WReSe4 [P-6m2] was studied in DFT-PBE (remark: doubtful: it includes the strain energy of another functional's geometry), where its E_form equals -0.27 eV per atom.
In8As5Sb3 [Cm] was studied in DFT-PBE, where its E_form equals -0.19 eV per atom.
MoSSe [P-3m1, no. 164] (uniaxial ε_[0001] = +4.5%, ε_⊥ = 0) was studied in GW (G₀W₀@LDA) (remark: doubtful), where its theoretical min. direct gap equals 1.053 eV.
Within HSEsol, AgTaO3 [Pm-3m] (+4.5% biaxial strain in the (001) plane) is found to have a theoretical min. direct gap of 3.234 eV.
matlockite-type BaFCl [P4/nmm, no. 129] was studied in DFT-r2SCAN (remark: without LO-TO splitting), where its ω_max(Γ) equals 286 cm^-1.
Zr2TiPtSi4 [Pm, no. 6] (under biaxial strain of -1% in the (001) plane) was studied in DFT-r2SCAN, where its DOS within ~0.2 eV of E_F equals 0.434 states/eV per atom, its strain energy per atom equals 2.196 meV/atom and its average of the two in-plane principal stresses (tension taken as positive) equals -2.079 GPa.
Sn4Se5S3 [Cm] was studied in DFT-PBE, where its minimum first-shell coordination distance d_min of Sn equals 2.615 Å and its maximum first-shell Sn–neighbour separation r_max equals 2.749 Å.
Within DFT (LDA), Ruddlesden-Popper Eu2TiO4 is found to have a cell volume per atom of 12.6 Å3/atom.
Within RPBE, ZnS [P3m1, no. 156] (uniaxial strain ε = -3.6% along [0001]) is found to have an orientationally averaged effective hole mass (harmonic average) of 0.429 m0. Measurements on unstrained ZnS (phase not stated) find a hole mass of 0.58 m_e (300 K, zincblende and wurtzite not distinguished).
CoRu3GeSi3 [Pm, no. 6] was studied in DFT (LDA), where its E_form equals -0.48 eV per atom.
InAlPAs [R3m] (+6.75% shear strain between [1-100] and [0001]) was studied in DFT-PBE (remark: without LO-TO splitting), where its ω_max(Γ) equals 372 cm^-1.
Within DFT-PBEsol, Ni2GeSi [Pmm2] is found to have a DOS within ~0.2 eV of E_F of 0.473 states/eV per atom and a mean Fermi speed of 5.281 10⁵ m/s.
ZrPtS4 [C2/m, no. 12] (uniaxial strain ε = +0.8% along [001]) was studied in rVV10, where its electron effective mass m* equals 0.39 m0.
Within LAK, rock-salt AlP [Fm-3m, no. 225] is found to have a DOS within ~0.2 eV of E_F of 0.258 states/eV per atom, a mean Fermi speed of 6.214 10⁵ m/s and a relative energy vs. the wurtzite polymorph of 493.3 meV/atom.
Within DFT-PBE, Fe4O3S3 [R32, no. 155] (remark: not the ground state) is found to have an E_form of -0.64 eV per atom.
BaCu2PAs [P4mm, no. 99] was studied in PET-OMAD-S (machine-learned potential), where its lowest optical phonon frequency at Γ (imaginary shown as negative) equals 28.48 cm^-1.
Within MACE-MPA-0 (machine-learned potential), ZrSi3O8 [C2] is found to have an E_form of -3.00 eV per atom.
TaWC2 [R-3m, no. 166] (shear strain of +1.12% between the [11-20] and [0001] directions) was studied in PET-MAD-S 1.6 (machine-learned potential), where its strain energy per atom equals 0.895 meV/atom and its shear stress component equals 2.415 GPa.
spinel Y2CdS4 [Fd-3m, no. 227] (under 1.5 GPa) was studied in DFT-PBEsol, where its cell volume per atom equals 24.1 Å3/atom.
Li2NbAsO6 [R3, no. 146] was studied in HSE06@PBE, where its theoretical energy band gap equals 4.62 eV.
AuMnSb [I-4m2] was studied in WC, where its DOS within ~0.4 eV of E_F equals 0.228 states/eV per atom and its largest single-site spin moment (m_max) equals 4.349 Bohr magnetons. As measured, AuMnSb (F-43m) has an ordered moment of 4.2 μB (for Mn).
Within SevenNet-l3i5 (machine-learned potential), HfNbO4 [I41md, no. 109] is found to have a bulk modulus B_0 of 213 GPa.
delafossite CuInO2 was studied in r²SCAN+D3(BJ), where its theoretical min. direct gap equals 1.161 eV.
Within DFT-PBE, TiCuAl2 [P4/mmm] is found to have a theoretical energy band gap of 0.00 eV.